Computed values

Compound  Space group  Case  Method  Remark  Result  experiment
Rb4GaI5  I4  (100) surface, 11.2 Å film  r2SCAN meta-GGA  -  calculated minimum direct band gap 3.669 eV  -
potassium hexafluoroarsenate(V) (KAsF$_{6}$)  R-3m, no. 166  (11-20) slab, slab thickness = 3.7 Å  HISS  -  calculated minimum direct band gap 9.852 eV  -
K2Li2HfSe4  C2/m  (010) surface, 6.0 Å film  N12-SX  -  calculated minimum direct band gap 1.485 eV  -
magnesium carbodiimide (MgCN$_{2}$)  P6$_{3}$/mmc, no. 194  -  HSEsol  -  calculated minimum direct band gap 5.351 eV  -
LaO$_{3}$  Cmcm, no. 63  (001) slab, slab thickness = 4.2 Å  r2SCAN meta-GGA  -  calculated minimum direct band gap 1.212 eV  -
FrGaP  Immm, no. 71  (100) slab, slab thickness = 3.9 Å  HSE06 hybrid DFT  -  calculated minimum direct band gap 2.179 eV  -
tetragonal hafnium(IV) oxide  -  (101) slab, slab thickness = 5.8 Å  HSE06 hybrid DFT  -  calculated minimum direct band gap 6.179 eV  bulk HfO2 (monoclinic, P21/c): smallest direct gap = 5.61 eV (powder, 300 K, diffuse reflectance)
ScAgF4  P21/c  (010) surface, 10.3 Å film  HISS  -  calculated minimum direct band gap 5.215 eV  -
GaN$_{2}$Y  P3m1, no. 156  (11-20) slab, slab thickness = 5.3 Å  vdW-DF  -  calculated minimum direct band gap 1.216 eV  -
CdTe$_{4}$Zn$_{3}$  R3m, no. 160  (11-20) slab, slab thickness = 6.5 Å  HISS  -  calculated minimum direct band gap 2.827 eV  -
GeN$_{2}$Sr  P2$_{1}$/c, no. 14  -  r2SCAN+SOC  -  calculated minimum direct band gap 3.289 eV  -
Cl$_{4}$Cs$_{2}$F$_{2}$Ge  I4/mmm, no. 139  -  HSEsol+SOC  -  calculated minimum direct band gap 4.703 eV  -
CdCl$_{2}$SSn  Cmcm, no. 63  nanosheet, 1L  HSE12s  -  calculated minimum direct band gap 3.920 eV  -
GaGeInTe$_{3}$  P3m1, no. 156  (11-20) slab, slab thickness = 4.2 Å  HSE06 hybrid DFT  -  calculated minimum direct band gap 1.089 eV  -
Pb4SnSSe4  R3m  (11-20) surface, 4.3 Å film  HSE06 hybrid DFT  -  calculated minimum direct band gap 2.023 eV  -
SbScTe$_{3}$  Pnma, no. 62  (010) slab, slab thickness = 8.4 Å  BEEF-vdW  -  calculated minimum direct band gap 0.846 eV  -
hafnium zirconate (HfZrO$_{4}$)  Pc, no. 7  (010) slab, slab thickness = 10.1 Å  PBE0@PBE  -  calculated minimum direct band gap 6.073 eV  -
O$_{6}$Sb$_{2}$U  C2/m, no. 12  -  rVV10  -  calculated minimum direct band gap 1.341 eV  -
In$_{3}$N$_{5}$Sc$_{2}$  R3m, no. 160  (11-20) slab, slab thickness = 7.0 Å  HSE06 hybrid DFT  -  calculated minimum direct band gap 1.865 eV  -
F$_{6}$LiRbSn  P312, no. 149  (11-20) slab, slab thickness = 8.1 Å  HSE12  -  calculated minimum direct band gap 5.079 eV  -
Cs$_{4}$H$_{5}$K  R-3m, no. 166  (11-20) slab, slab thickness = 8.6 Å  GAM  -  calculated minimum direct band gap 2.128 eV  -
marcasite-type osmium ditelluride  -  (010) slab, slab thickness = 6.4 Å  N12  doubtful: the gap is so narrow that the bands may be crossed or inverted  calculated minimum direct band gap 0.275 eV  -
HgSbTeI  Cm  -  HISS  -  calculated minimum direct band gap 1.900 eV  -
Hg$_{2}$S$_{5}$Zn$_{3}$  Imm2, no. 44  -  HISS+SOC  -  calculated minimum direct band gap 2.069 eV  -
Ge$_{2}$MgO$_{6}$Sn  C2/c, no. 15  -  HISS  -  calculated minimum direct band gap 3.759 eV  -
InN$_{4}$Sc$_{2}$Y  Imma, no. 74  (110) slab, slab thickness = 4.6 Å  HSE06 hybrid DFT  -  calculated minimum direct band gap 2.085 eV  -
Se$_{4}$Sr$_{5}$Te  I4/m, no. 87  (100) slab, slab thickness = 5.0 Å  HSE12s+SOC  -  calculated minimum direct band gap 3.004 eV  -
F$_{4}$Fr$_{2}$Mg  I4/mmm, no. 139  (100) slab, slab thickness = 8.4 Å  HISS  -  calculated minimum direct band gap 7.196 eV  -
S$_{4}$TiZr  P2/m, no. 10  -  HSE06+D3  -  calculated minimum direct band gap 1.288 eV; hole effective mass (harmonic mean over directions) 0.316 m₀  -
Ga$_{2}$SeSi  I-42d, no. 122  -  DFT (PBEsol)  -  calculated minimum direct band gap 0.977 eV  -
MoS$_{7}$Se$_{3}$W$_{4}$  Cm, no. 8  nanosheet, 2L  HSE06+D3(BJ)  -  calculated minimum direct band gap 2.003 eV  -
Al$_{3}$As$_{5}$Ga$_{2}$  Cm, no. 8  (010) slab, slab thickness = 8.0 Å  HSE06 hybrid DFT  -  calculated minimum direct band gap 2.063 eV  -